Calculated properties

formula, symmetry, functional, remark, result, expt.
tetragonal LiReO4, I41/a, r²SCAN, -, volumetric mass density 5.54 g/cm3; E_coh 5.34 eV/atom, LiReO4 (P-1): density = 4.81 g/cm³
monoclinic ZrO2, C2/m, HSE, -, theoretical smallest direct gap 6.30 eV, "ZrO2 (monoclinic, P21/c): smallest direct gap = 5.3 eV (electron energy loss spectroscopy)"
AuS2I, C2/m, r2SCAN+D4, -, net spin moment 0.00 μB per atom, -
trigonal CdMn2O3, P-3m1, r2SCAN+U, -, theoretical smallest direct gap 0.72 eV, -
CoGe, Pnma, r²SCAN, -, maximum on-site magnetic moment 1.02 μ_B; μ_0M_s 0.00 T; energetic preference for ferromagnetism over the lowest-lying alternative ordering -54.6 meV per magnetic atom, -
rhombohedral NaAuH2, R-3m, r²SCAN, -, modulus of rigidity (G) 8.9 GPa; E-modulus 24 GPa, -
Ti15Ga2Sn3, Cm, GGA-PBE, -, volumetric mass density 5.79 g/cm3; E_coh 4.99 eV/atom; N(EF) 1.02 per eV per atom, -
MnFe2Se4, I222, r²SCAN, the magnetic order is undecided, maximum on-site magnetic moment 4.13 μ_B; μ_0M_s 0.00 T, -
orthorhombic LiAlSe2, P212121, r²SCAN, -, volumetric mass density 3.33 g/cm3; signed distance to the hull of all other phases (positive above) 42 meV per atom; E_coh 3.78 eV/atom, -
trigonal Li2EuSe2, P-3m1, r2SCAN+rVV10, -, theoretical smallest direct gap 0.45 eV, -
LaYCoAlO6, Pc, r2SCAN+U, -, volumetric mass density 6.40 g/cm3; signed distance to the hull of all other phases (positive above) 33 meV per atom, -
LaAgOSe, P4/nmm, r²SCAN, -, volumetric mass density 7.07 g/cm3; signed distance to the hull of all other phases (positive above) -46 meV per atom; E_coh 5.26 eV/atom, -